Computed values

[DFT-r2SCAN] Ni5Li2O9 (P1, #1) (remark: the magnetic order is undecided): largest atom-resolved magnetic moment = 1.45 μB, saturation magnetic polarisation Js = 0.00 T, energy change from FM to the most stable non-FM ordering = -45 meV per magnetic atom
[DFT-r2SCAN] Cu3CoY4 (Pm, #6): largest atom-resolved magnetic moment = 1.25 μB, saturation magnetic polarisation Js = 0.00 T, spin polarization ratio at the Fermi energy (absolute value) = 0.00 %, energy change from FM to the most stable non-FM ordering = -20 meV per magnetic atom
[DFT-r2SCAN] AlCoFe2 (F-43m, #216): largest atom-resolved magnetic moment = 2.77 μB, saturation magnetic polarisation Js = 1.54 T, spin polarization ratio at the Fermi energy (absolute value) = 56 %, energy change from FM to the most stable non-FM ordering = 102 meV per magnetic atom
[DFT-r2SCAN] Nb3GaN4 (Pm-3m, #221): largest atom-resolved magnetic moment = 0.25 μB, saturation magnetic polarisation Js = 0.00 T, spin polarization ratio at the Fermi energy (absolute value) = 0.00 %, energy change from FM to the most stable non-FM ordering = -8 meV per magnetic atom
[DFT-r2SCAN] NiV11O18 (P1) (remark: the magnetic order is undecided): largest atom-resolved magnetic moment = 1.51 μB, saturation magnetic polarisation Js = 0.74 T, spin polarization ratio at the Fermi energy (absolute value) = 100 %, energy change from FM to the most stable non-FM ordering = -18 meV per magnetic atom
[r²SCAN+U] CrBa2O4 (P21/c, #14) (remark: the magnetic order is undecided): largest atom-resolved magnetic moment = 1.48 μB
[DFT-r2SCAN] TiVW2 (Immm): largest atom-resolved magnetic moment = 0.71 μB, saturation magnetic polarisation Js = 0.00 T, spin polarization ratio at the Fermi energy (absolute value) = 0.00 %, energy change from FM to the most stable non-FM ordering = -9 meV per magnetic atom
[DFT-r2SCAN] ReBa2O5 (Pnma, #62): largest atom-resolved magnetic moment = 0.32 μB, saturation magnetic polarisation Js = 0.00 T, energy change from FM to the most stable non-FM ordering = -33 meV per magnetic atom
[r²SCAN+U] TaMnLaCaO6 (Pc, #7): largest atom-resolved magnetic moment = 4.21 μB, saturation magnetic polarisation Js = 0.00 T, energy change from FM to the most stable non-FM ordering = -5 meV per magnetic atom
[r²SCANh] OsCa2NaO6 (P21/c, #14) (remark: the magnetic order is undecided): largest atom-resolved magnetic moment = 0.42 μB, saturation magnetic polarisation Js = 0.09 T, energy change from FM to the most stable non-FM ordering = 0.0 meV per magnetic atom
[DFT-r2SCAN] GaCo4Ti3 (R-3m, #166): largest atom-resolved magnetic moment = 1.30 μB, saturation magnetic polarisation Js = 0.34 T, spin polarization ratio at the Fermi energy (absolute value) = 100 %, energy change from FM to the most stable non-FM ordering = 67 meV per magnetic atom
[DFT-r2SCAN] CoTiZr (Imma, #74) (remark: the magnetic order is undecided): largest atom-resolved magnetic moment = 0.45 μB, saturation magnetic polarisation Js = 0.00 T, spin polarization ratio at the Fermi energy (absolute value) = 0.00 %, energy change from FM to the most stable non-FM ordering = -1 meV per magnetic atom
[DFT-r2SCAN] AlTcNb (Amm2, #38) (remark: the magnetic order is undecided): largest atom-resolved magnetic moment = 0.19 μB, saturation magnetic polarisation Js = 0.03 T, spin polarization ratio at the Fermi energy (absolute value) = 3 %, energy change from FM to the most stable non-FM ordering = 0.0 meV per magnetic atom
[DFT-r2SCAN] Ni2Co15Ce2 (R-3m, #166): largest atom-resolved magnetic moment = 1.87 μB, saturation magnetic polarisation Js = 1.16 T, spin polarization ratio at the Fermi energy (absolute value) = 71 %
[DFT-r2SCAN] SmCu3Fe4O12 (Im-3) (remark: 4f moments left out): largest atom-resolved magnetic moment = 3.36 μB, saturation magnetic polarisation Js = 0.84 T, spin polarization ratio at the Fermi energy (absolute value) = 89 %, energy change from FM to the most stable non-FM ordering = 18 meV per magnetic atom
[r²SCAN+rVV10] Heusler SnTiCo2 (Fm-3m, #225): largest atom-resolved magnetic moment = 1.24 μB, saturation magnetic polarisation Js = 0.42 T, spin polarization ratio at the Fermi energy (absolute value) = 100 %, energy change from FM to the most stable non-FM ordering = 124 meV per magnetic atom [lab value: ordered moment 1.03 μB (for Co, Moment per Co), saturation moment per atom 0.49 μB]
[DFT-HSE06] gadolinium(III) arsenate (GdAsO4) (I41/amd, #141) (remark: the magnetic order is undecided): largest atom-resolved magnetic moment = 6.89 μB, saturation magnetic polarisation Js = 0.00 T, energy change from FM to the most stable non-FM ordering = 0.0 meV per magnetic atom
[DFT-r2SCAN] Al3Mn (Pm-3m, #221): largest atom-resolved magnetic moment = 3.36 μB, saturation magnetic polarisation Js = 0.00 T, spin polarization ratio at the Fermi energy (absolute value) = 0.00 %, energy change from FM to the most stable non-FM ordering = -67 meV per magnetic atom
[r²SCAN+U] ZrCrSbO6 (P42nm, #102): largest atom-resolved magnetic moment = 2.46 μB, saturation magnetic polarisation Js = 0.00 T, energy change from FM to the most stable non-FM ordering = -2 meV per magnetic atom
[r²SCAN+U] AlFeF5 (Immm, #71): largest atom-resolved magnetic moment = 3.42 μB, saturation magnetic polarisation Js = 0.00 T, energy change from FM to the most stable non-FM ordering = -1 meV per magnetic atom
[DFT-r2SCAN] Co5Fe3 (Cmmm, #65): largest atom-resolved magnetic moment = 3.05 μB, saturation magnetic polarisation Js = 2.35 T, spin polarization ratio at the Fermi energy (absolute value) = 58 %, energy change from FM to the most stable non-FM ordering = 139 meV per magnetic atom
[r²SCAN+U] normal spinel zinc iron oxide: largest atom-resolved magnetic moment = 4.01 μB, saturation magnetic polarisation Js = 0.00 T, energy change from FM to the most stable non-FM ordering = -6 meV per magnetic atom [lab value: ordered moment 3 μB (single crystal, for Fe, 6 K, single-crystal neutron diffraction); ZnFe2O4 (spinel, Fd-3m): saturation magnetisation 0.276 T (film, nanostructure, sputtered, annealed 300 C in air, nanocrystalline, cation-disordered, field in plane)]
[DFT-r2SCAN] 8H-TaCrBa2O6: largest atom-resolved magnetic moment = 2.29 μB, saturation magnetic polarisation Js = 0.00 T, energy change from FM to the most stable non-FM ordering = -77 meV per magnetic atom
[r²SCANh] Mn2HgCuO6 (C2/m, #12): largest atom-resolved magnetic moment = 2.55 μB, saturation magnetic polarisation Js = 0.00 T
[DFT-r2SCAN] In3Ca9O2 (P-3m1, #164) (remark: the magnetic order is undecided): largest atom-resolved magnetic moment = 0.15 μB, saturation magnetic polarisation Js = 0.01 T
[DFT-r2SCAN] FeCo7 (Fm-3m): largest atom-resolved magnetic moment = 2.93 μB, saturation magnetic polarisation Js = 2.07 T, spin polarization ratio at the Fermi energy (absolute value) = 59 %, energy change from FM to the most stable non-FM ordering = 184 meV per magnetic atom
[DFT-r2SCAN] GaTa3N (Pm-3m, #221): largest atom-resolved magnetic moment = 0.06 μB, saturation magnetic polarisation Js = 0.07 T, spin polarization ratio at the Fermi energy (absolute value) = 19 %
[DFT-r2SCAN] SnTi6Sb (Pm-3, #200): largest atom-resolved magnetic moment = 0.73 μB, saturation magnetic polarisation Js = 0.50 T, spin polarization ratio at the Fermi energy (absolute value) = 45 %, energy change from FM to the most stable non-FM ordering = 10 meV per magnetic atom
[r²SCAN+U] MgCoPt6O12 (Pmmm): largest atom-resolved magnetic moment = 2.66 μB, saturation magnetic polarisation Js = 0.00 T, energy change from FM to the most stable non-FM ordering = -2 meV per magnetic atom
[DFT-r2SCAN] Pt3Gd (Pm-3m, #221): largest atom-resolved magnetic moment = 7.01 μB, saturation magnetic polarisation Js = 0.00 T, spin polarization ratio at the Fermi energy (absolute value) = 0.00 %, energy change from FM to the most stable non-FM ordering = -5 meV per magnetic atom
[r²SCAN+U] Fe19Si12O48 (P-1): largest atom-resolved magnetic moment = 4.00 μB, saturation magnetic polarisation Js = 0.03 T, energy change from FM to the most stable non-FM ordering = -58 meV per magnetic atom
[r²SCAN+U] Li4NiSi2O7 (Cc) (remark: the magnetic order is undecided): largest atom-resolved magnetic moment = 1.67 μB, saturation magnetic polarisation Js = 0.00 T, energy change from FM to the most stable non-FM ordering = 0.0 meV per magnetic atom